First-principles data

According to GGA-PBEsol, a neutral O-site vacancy (VO) in FeOF (Pmn21) (24-atom supercell, elemental reference states) (remark: doubtful) has a defect formation enthalpy ΔH_f of 3.6 eV.
At the DFT-LDA level, the (110) surface of zinc-blende InP (F-43m) (10.3 Å film) shows an E_surf of 0.8 J/m2. Experimentally, it has a surface energy of 0.86 J/m² (single crystal, (110) face, indentation bend fracture).
According to rVV10, a sheet of β-InSe (P63/mmc) (3L) has an electron affinity of 4.9 eV. As measured, InSe (layered, R3m) has an electron affinity of 4.45 eV (few layers).
At the GGA-PBEsol level, a neutral Si-on-C antisite (site 1 of 3) in SiC (C2) (30-atom cell, C-rich) shows a defect formation enthalpy ΔH_f of 2.6 eV.
According to GGA-PBE, Heusler Ni2MnSn (Fm-3m) has an atomic volume of 14 A^3/atom. Experiment gives it a volume of 13.85 Å³/atom (diffraction).
At the GGA-PBE level, the (001) surface of CoCuTe4 (P21/c) (12.7 Å film) shows a density of states within about 0.2 eV of the Fermi energy of 0.580 states/eV per atom.
At the GGA-PBEsol level, the (010) surface of W3Mo (P21/m) (6.7 Å film) shows a workfunction of 4.9 eV.
According to GGA-PBE, MoGeSi (Pmn21) has an atomic volume of 15 A^3/atom.
At the GGA-PBE level, a neutral Hf-site vacancy (VHf) (next to 4 S and 2 Se) in a sheet of HfSSe (periodic cell with 36 atoms) shows a thickness t measured between outermost atomic centres of 3.412 angstrom, an average outward relaxation of the first-neighbor shell around the defect of 0.043 angstrom and a maximum host-atom displacement of 0.193 angstrom.
According to rev-vdW-DF2, a sheet of NiSb2Te4 (R-3m) (1 layer) has a workfunction of 4.5 eV.
According to r²SCAN, the (100) surface of ThNi2P2 (P4/nmm) (10.2 Å film) has an E_surf of 1.3 J/m2.
According to DFT-LDA, NbSTe (R3m) has a density of states within about 0.2 eV of the Fermi energy of 0.828 states/eV per atom and an average Fermi velocity of 3.299 10⁵ m/s.